DFT results

We ran HSE12 on Pd3Zn [Pm-3m] (-0.75% biaxial strain in the (001) plane) and found that its computed bandgap energy is 0.00 eV.

When SrAu₂GeSn [Imm2] is calculated with DFT-HSE06, the formation enthalpy is -0.49 eV atom⁻¹.

When Rb₃YBr₆ [R3̄] (on the lattice of Rb3ScBr6) is calculated with DFT-PBEsol, the lowest zone-centre optic mode frequency (negative when imaginary) is 33.02 1/cm, the relative permittivity εr (electronic contribution, averaged over directions) is 2.898, the direction-averaged n(0) is 1.702 and the Δn (ne − no) is 0.012.

We ran DFT-HSE06 on CdIn₄As₄S [R3m] and found that its computed lowest direct band-gap energy E_dir is 0.480 eV.

We ran HSE06+D3(BJ) on SO2 [C2/c] (remark: doubtful: it relaxed to a cell whose proportions differ from the given one's by over 8%; without LO-TO splitting) and found that its top zone-centre optical mode is 953 1/cm. Experiment gives SO2 (Aea2) a highest zone-centre phonon of 1322 cm⁻¹ (infrared absorption).

When YGaAl2N4 [Pmm2] is calculated with DFT-r2SCAN, the effective mass of electrons is 0.57 m_e.

We ran DFT-PBEsol on RbNbO3 [R3m] and found that its formation enthalpy is -2.58 eV atom⁻¹.

We ran MACE-MPA-0 (machine-learned potential) on PbSnSSe [P2/m] (remark: without LO-TO splitting) and found that its top zone-centre optical mode is 196 1/cm.

We ran r2SCAN+D4 on SrAgGa₃ [Fmm2] and found that its DOS near EF (about ±0.4 eV) is 0.334 states/eV per atom.

We ran SevenNet-0 (machine-learned potential) on Cs2GeCl2Br2 [I4/mmm] (remark: without LO-TO splitting) and found that its top zone-centre optical mode is 129 1/cm.

We ran DFT-r2SCAN on InGa₃P₂Sb₂ [Amm2] and found that its formation enthalpy is -0.27 eV atom⁻¹.

We ran DFT-r2SCAN on Ni₆Cu₂C [Fm3̄m] (on the lattice of Ni6Zn2C) and found that its DOS near EF (about ±0.2 eV) is 0.988 states/eV per atom.

When Hf₂InN [R3m] is calculated with DFT-PBEsol, the computed bandgap energy is 0.00 eV.

We ran WC on CaAlIn [I4/mmm] and found that its DOS near EF (about ±0.2 eV) is 0.521 states/eV per atom.

When LiCu3TiS4 [P-43m] is calculated with HISS, the computed lowest direct band-gap energy E_dir is 3.433 eV, the directionally averaged hole effective mass (harmonic mean) is 0.693 m_e, the arithmetic mean of the Voigt and Reuss shear moduli is 27.56 GPa, the Hill Young's modulus EH is 69.87 GPa, the single-crystal elastic constant C11 is 96.42 GPa and the single-crystal elastic constant C12 is 26.96 GPa.

When Ta₂Mo₂CN₃ [Pmm2] is calculated with HSE12s, the DOS near EF (about ±0.2 eV) is 0.321 states/eV per atom.